Task: estimate the r2SCAN50 result for Au2Al2SSe3 in C2.
Answer: calculated smallest direct gap 5.146 eV

Task: estimate the DD-r2SCANH+SOC result for orthorhombic CsLi2F3 in No. 71 (in the unit cell of RbLi2F3).
Answer: calculated smallest direct gap 12.09 eV

Task: estimate the HSE result for orthorhombic TiSiO4 in No. 20.
Answer: calculated smallest direct gap 5.952 eV

Task: estimate the r²SCAN result for monoclinic AlGa3P2Sb2 in No. 5 (-2% (100) biaxial strain).
Answer: calculated smallest direct gap 1.589 eV

Q: What does HSE give for rhombohedral CsScTe2 in No. 166?
A: The calculated smallest direct gap is 2.197 eV.

Q: What does WC give for tetragonal B2PAs in No. 115 (P = 8 GPa)?
A: The calculated smallest direct gap is 1.222 eV.

Q: What does GGA-PBEsol give for monoclinic Sc2GaN3 in No. 10?
A: The calculated smallest direct gap is 0.521 eV.

Q: What does DD-r2SCANH give for monoclinic Li2ThSnSe4 in No. 10 (-2% (001) biaxial strain)?
A: The calculated smallest direct gap is 1.628 eV.

Task: estimate the GGA-PBEsol result for triclinic RbInBr6 in No. 1.
Answer: calculated smallest direct gap 2.325 eV

As measured, ZnSe (zincblende, F-43m) has a band gap of 2.7 eV (298 K).
Task: estimate the HSE result for trigonal ZnSe in No. 156.
Answer: calculated smallest direct gap 2.452 eV

Task: estimate the HISS+SOC result for tetragonal KN3.
Answer: calculated smallest direct gap 6.074 eV

Task: estimate the PBE0 result for cubic Sc3AlN4 in No. 221 (P = 15 GPa).
Answer: calculated smallest direct gap 1.998 eV

Q: What does TASK give for rhombohedral Mg3ZnO4 in No. 166?
A: The calculated smallest direct gap is 5.292 eV.

Task: estimate the BEEF-vdW result for monoclinic RbKAs2F8 in No. 5.
Answer: calculated smallest direct gap 4.834 eV

Measurements on Zn0.75Mg0.25S (alloy, P63mc) find a band gap of 3.95 eV (film, 300 K, optical transmission).
Q: What does DSH give for monoclinic MgZn3S4 in No. 6?
A: The calculated smallest direct gap is 4.344 eV.

Q: What does SCAN0 give for tetragonal InGa2P2As in No. 119?
A: The calculated smallest direct gap is 2.379 eV.

Task: estimate the rVV10 result for TiSO in P21212.
Answer: calculated smallest direct gap 0.344 eV

Q: What does DSH give for tetragonal CdIn2SiN4 in No. 121 (P = 10 GPa)?
A: The calculated smallest direct gap is 2.572 eV.

Task: estimate the r2SCAN+rVV10 result for monoclinic Sn3Zn3Te5Se in No. 8.
Answer: calculated smallest direct gap 0.636 eV

Q: What does revM11 give for orthorhombic Cd2PtO4 in No. 55 (in the unit cell of Ca2PtO4)?
A: The calculated smallest direct gap is 7.817 eV.

Q: What does LDA give for wurtzite SiGe in No. 186?
A: The calculated smallest direct gap is 0.360 eV.

Task: estimate the B1WC result for monoclinic Ba2TcH7 in No. 8 (shear strain of +4.5% between the [001] and [010] directions).
Answer: calculated smallest direct gap 2.881 eV, energy relative to the unstrained cell 0.780 meV/atom and shear stress 0.392 GPa

Q: What does PBE0 give for orthorhombic CsCuCdTe2 in No. 67?
A: The calculated smallest direct gap is 3.552 eV.

Q: What does DD-RSH-CAM give for rhombohedral Ba3As2O8 in No. 166?
A: The calculated smallest direct gap is 8.549 eV.

Task: estimate the HSE result for orthorhombic SnGeO4 in No. 65.
Answer: calculated smallest direct gap 3.058 eV

In the lab, KSbS2 (C2/c) shows a band gap of 1.67 eV (polycrystal, 300 K, database entry flagged as not calculated).
Q: What does B1WC give for monoclinic KSbS2 in No. 15?
A: The calculated smallest direct gap is 2.468 eV.

Measurements on ZnGeN2 (orthorhombic, Pna21) find a band gap of 3.3 eV (direct).
Q: What does DSH give for ZnGeN2 in R-3m?
A: The calculated smallest direct gap is 2.614 eV.

Task: estimate the r²SCAN result for trigonal InAl2N3 in No. 164 (uniaxial strain ε = +2% along [1-100]).
Answer: calculated smallest direct gap 3.340 eV

Q: What does LDA give for NaCaAs in F-43m (on the lattice of NaCaP)?
A: The calculated smallest direct gap is 1.859 eV.

Task: estimate the HSE result for CsK3Au2Sb2 in Pm.
Answer: calculated smallest direct gap 1.419 eV

Task: estimate the PBEsol+D3(BJ) result for triclinic Cu2InAlTeSe3 in No. 1.
Answer: calculated smallest direct gap 0.277 eV

Q: What does mBJ give for antifluorite Rb2O in Fm-3m?
A: The calculated smallest direct gap is 4.525 eV.